Simulation summary

orthorhombic TiO3 [Cmcm] | r²SCAN+D3(BJ) | computed band gap: 2.65 eV
InAlSe2 [Cc] | DFT (LDA) | computed band gap: 0.46 eV
B1 InP, under uniaxial strain of -2.25% in the [111] direction, other dimensions fixed | DFT-HSE06 | computed band gap: 0.00 eV; vs measured: InP (phase not stated): band gap = 1.35 eV (direct, unstrained)
rhombohedral AlZnSbS [R3m] | CAM-B3LYP | computed band gap: 3.13 eV
hexagonal Ga2NiZr6 [P-62m], under 6 GPa | DFT-r2SCAN | computed band gap: 0.00 eV
tetragonal Al5PdY [P4/mmm] | DFT-HSE06 | computed band gap: 0.00 eV
tetragonal MgS [P42/mnm] | DFT (LDA) | computed band gap: 3.29 eV
tetragonal C2HgN2 [I-42d], under 0.5 GPa | HSE06+D3(BJ) | computed band gap: 6.13 eV
tetragonal AuRu2Y3 [P4/mmm], uniaxial [100] strain of +3% | DFT-HSE06 | computed band gap: 0.00 eV
Zr2TiAuN [P4/mmm], on the lattice of Zr2VAuN | DFT-PBEsol | computed band gap: 0.00 eV
rhombohedral Au2Zr3Ti3 [R32] | DFT-HSE06 | computed band gap: 0.00 eV
tetragonal GaCu2Mn [P4/mmm] | DFT-HSE06 (remark: not the ground state; doubtful: it relaxed to a cell whose proportions differ from the given one's by over 8%) | computed band gap: 0.00 eV
HfPdCuIn [F-43m], +1.5% biaxial strain in the (110) plane | HSE03 | computed band gap: 0.00 eV
Cd2ZnSe3 [P3m1] | HISS+SOC | computed band gap: 1.84 eV; vs measured: Cd2ZnSe3 (alloy, P63mc): band gap = 1.99 eV (295 K, photoluminescence)
rhombohedral TiBaO3, uniaxial [1-100] strain of -2.4% | DFT-HSE06 | computed band gap: 3.67 eV; vs measured: unstrained TiBaO3 (P4mm): band gap = 3.15 eV
trigonal Pt4HfSe9Te [P3m1] | GFN1-xTB (tight binding) (remark: doubtful: it relaxed to a cell whose proportions differ from the given one's by over 8%) | computed band gap: 0.00 eV
tetragonal NiIrGe4 [P4/mmm] | BLYP | computed band gap: 0.00 eV
Ge3Si11 [R3m] | WC | computed band gap: 0.45 eV
orthorhombic Cd5STe4 [Imm2] | DFT-r2SCAN | computed band gap: 0.96 eV
tetragonal NbCsNa2O4 [I-42m], (001)-plane biaxial strain: -2% | DFT-r2SCAN | computed band gap: 4.53 eV
tetragonal Ga2Te3 [I41md], (001)-plane biaxial strain: -1.5% | DFT-PBEsol | computed band gap: 0.78 eV; vs measured: unstrained Ga2Te3 (sphalerite type, F-43m): band gap = 1.1 eV
HfTiRuN3 [I4mm], on the lattice of HfTiNbN3 | r²SCAN+SOC | computed band gap: 0.00 eV
Ba3MoO6 [C2/m], +0.75% biaxial strain in the (001) plane | HISS+SOC | computed band gap: 4.05 eV
trigonal Al2Ga4PSb5 [P3m1] | DFT-r2SCAN | computed band gap: 0.21 eV
rhombohedral PbSi6C2Ge5 [R3m] | GFN1-xTB (tight binding) | computed band gap: 0.00 eV
La3FeBi [R3m], +2% biaxial strain in the (0001) plane, other dimensions held | DFT-HSE06 | computed band gap: 0.00 eV
triclinic NbTiSi4 [P-1] | DFT-HSE06 | computed band gap: 0.00 eV
monoclinic HfS3 [P21/m], uniaxial [010] strain of +4.5% | SOGGA11-X | computed band gap: 3.93 eV; vs measured: unstrained HfS3 (P21/m): band gap = 1.95 eV
hexagonal AsSBr [P63mc] | r²SCAN+D3(BJ) | computed band gap: 1.64 eV; vs measured: AsSBr (phase not stated): optical gap = 2.67 eV (absorption edge)
rhombohedral Ga4C3 [R-3m], (0001)-plane biaxial strain: +1.6% | EV93 | computed band gap: 0.59 eV
LaInAlGe2 [P3m1], on the lattice of SrInAlGe2 | MS0 | computed band gap: 0.00 eV
Ta2WVC4 [Cmmm] | rev-vdW-DF2 | computed band gap: 0.00 eV